DFT results

CuScO₂ (dopant: Mg, doping density: 10^19.82/cm³, growth: 900 °C at anion share 0.7 and Cu share 1) | HSE06 defect energies in mass-action equilibrium | μ − μ_sat: 0.00839 eV
antifluorite Li₂Te | r²SCAN | mean atomic volume: 23.0 Å3/atom; vs experimental value: volume 22.93 Å³/atom (diffraction)
Cs₂Pt₃Pb₅ (R3̄m, No. 166) | PBE | net magnetic moment μ: 0.00 μB per atom
Ba3O(CO4) (Pnma) | r²SCAN | electronic part of the relative permittivity at the r²SCAN level: 3.60
NaPdH (I4/mmm, No. 139) | r²SCAN | mean atomic volume: 14.6 Å3/atom
PtIn₂ (C₁) system at a degree of In richness of 0.8 | PBE surface energies in the Wulff construction | relative surface area of {100} faces: 0.738 %
(112) Nb₅Si₃ surface (I4/mcm, No. 140) | PBE | surface energy: 2.26 J/m²
⅓ F + ⅓ I + ⅓ OLi on Ge(111) at −2% strain | LDA (remark: counted from the hydrogen-terminated face) | change in surface stress (Δf): -0.434 N/m
YTiO₃Br (C2/m, No. 12) | r²SCAN | ΔEf: -3.29 eV atom⁻¹
(311) KAcPb₂ surface (Fm3̄m, No. 225) | r2SCAN+rVV10 (remark: perhaps lowered by a distortion) | surface energy: 0.63 J/m²
bilayer dielectric (dipole strength +0.4 V) of 1.4 nm SiO₂ capped with 3.25 nm HfO₂ containing isolated zirconium atoms | HSE06 | binding energy E_bind: 0.000 eV
KYSiS4 (P21) | r²SCAN | density ρ: 2.72 g/cm^3 | energy relative to competing phases: -56 meV atom⁻¹ | cohesive energy Ec: 4.71 eV atom⁻¹
(101̄3) LaPdAs surface (P6₃/mmc, No. 194) | r2SCAN+rVV10 | surface energy: 1.40 J/m²
(011̄2) Ni₂Ga₂Si surface (P3̄m1, No. 164) | RPBE (remark: on (01−12), nearest to Si) | Ea(CO(g) dissociative adsorption, RPBE): 1.76 eV | dissociation barrier of adsorbed CO (RPBE): 2.72 eV | CO dissociation TS energy (RPBE): 1.76 eV | RPBE dissociative adsorption energy of CO (adjacent fragments): -0.04 eV
La5Si3 (I4/mcm), (112) surface | PBE | surface energy: 0.87 J/m²
Y₂CI₂ (R3̄m, No. 166) | optB86b-vdW | mean atomic volume: 26.6 Å3/atom
NaBa₃Nd₈Pd₄O₂₀ (I4, No. 79) | r²SCAN (remark: 4f moments left out; the magnetic order is undecided) | largest atomic magnetic moment: 0.09 μ_B | μ_0M_s: 0.02 T | magnitude of the spin polarization at the Fermi level: 83 % | energy by which FM order is favored over the best competing order: 5 meV per magnetic atom
BiCu₃S₃ (R3m, No. 160) | r²SCAN | net magnetic moment μ: 0.00 μB per atom
Sc₅Sn₄O₈F₇ (C2/m, No. 12) | r2SCAN+rVV10 | ΔEf: -3.16 eV atom⁻¹
Si: silicon with 1 C and 2 Si added, structure b6ae97 | PBEsol | energy relative to the starting structure: -2.79 eV
RbGdO2 (R-3m) | r²SCAN | mean atomic volume: 17.7 Å3/atom; vs experimental value: volume 17.79 Å³/atom (diffraction)
BaAl2Sn2 (I4/mmm) | r²SCAN | ΔEf: -0.34 eV atom⁻¹
KSnCl₃ (Cmc2₁, No. 36) | r2SCAN+rVV10 | hole self-trapping energy: 1.00 eV | depth of the in-gap state of the self-trapped hole: 2.38 eV
BeAlB3O7 (P-43m) | r²SCAN | mean atomic volume: 8.1 Å3/atom